We ran hybrid DFT (HSE06) on TiMo2Nb3C3 in R3, no. 146 and found that its average volume per atom is 13.1 Å³/atom.
We ran DFT (PBEsol) on NaAg2AlCl6 in R3, no. 146 and found that its bulk modulus is 34 GPa.
We ran r²SCAN+D3(BJ) on LiIrSe2 in R-3m, no. 166 (keeping the LiIrS2 lattice) and found that its frequency of the lowest Γ-point optical mode (negative values denote imaginary frequencies) is 173.9 cm^-1.
We ran DFT (LDA) on V6N2O in P-31m, no. 162 and found that its average volume per atom is 10.1 Å³/atom.
When Ca2Al2S2Se3 in P-3m1 is calculated with rVV10 (remark: without LO-TO splitting), the top zone-centre optical mode is 548 cm^-1.
We ran DFT (PBEsol) on ScZr5 in P-62m, no. 189 and found that its E_form is -0.02 eV atom⁻¹.
When WIrGe in F-43m, no. 216 is calculated with LAK, the E_form is -0.07 eV atom⁻¹.
When Sr2PtZn in P4/mmm, no. 123 is calculated with PET-OMAD-S (machine-learned potential), the average volume per atom is 25.6 Å³/atom.
We ran r²SCAN+D4 on Rb2SCl6 in Fm-3m, no. 225 (uniaxially strained by +1% along [111]) and found that its average volume per atom is 26.9 Å³/atom.
We ran DFT (LDA) on Cu4SnSiS6 in Cm, no. 8 ((001) in-plane biaxial strain of -1.2%) and found that its calculated band gap is 0.32 eV. As measured, unstrained Cu2Sn0.5Si0.5S3 (alloy, Cc) has a band gap of 1.4 eV.
When Ta3Li2 in I4/mmm is calculated with DFT (r2SCAN), the average volume per atom is 17.5 Å³/atom.
When InBiTe2 in R3m, no. 160 is calculated with DFT (r2SCAN), the θD^el is 130.1 K.